Li₃Sn (space group Fm-3m) by r²SCAN → r2SCAN resistivity of a square wire of width 8 nm at 300 K 28.3 μΩ cm
cubic Laves phase LaAl2 (space group Fd-3m) by phonons alone in PBEsol, at 300 K → electron mean free path at 300 K 3.8 nm
rock-salt ThC (space group Fm-3m), compare: elements by GGA-PBE → equilibrium volume V0 (GGA-PBE) 19.12 Å3/atom, PBE formation energy -0.276 eV per atom; vs lab value: formation enthalpy = -29.6 kcal/mol (298.15 K, combustion calorimetry)
Pb₂WO₅ (space group C2/m) by HSE → theoretical direct band gap 4.29 eV; vs lab value: Pb2WO5 (C2/c): band gap = 3.4 eV (powder, UV/Vis reflectance edge)
KPb₃ (space group Pm-3m) by r²SCAN → calculated density 8.61 g/cm³, formation energy with respect to competing phases 103 meV/atom, cohesive energy per atom 2.45 eV per atom, DOS at EF 0.75 per eV per atom
Bi2HgSnF5 (space group P-1) by r²SCAN → cell volume per atom 20.5 Å3/atom
HfAuAl (space group F-43m) by PBEsol, at 300 K with vibrations → atomic volume at 300 K with phonon contributions (PBEsol) 20.21 Å3/atom
LiTiTe₂ (space group P-3m1) by r²SCAN+rVV10 → cell volume per atom 23.4 Å3/atom
C14 Laves phase ScTc₂ (space group P6₃/mmc) by GGA-PBEsol → cell volume per atom 16.4 Å3/atom
Pb₂OClF (space group Cmme) by r²SCAN → cell volume per atom 21.0 Å3/atom; vs lab value: volume = 20.61 Å³/atom (diffraction)
CeCr₂B₆ (space group Immm) by r²SCAN → net magnetic moment μ 0.00 μB per atom
Tl2Si2O7 (space group C2/m) by HSE → cell volume per atom 12.7 Å3/atom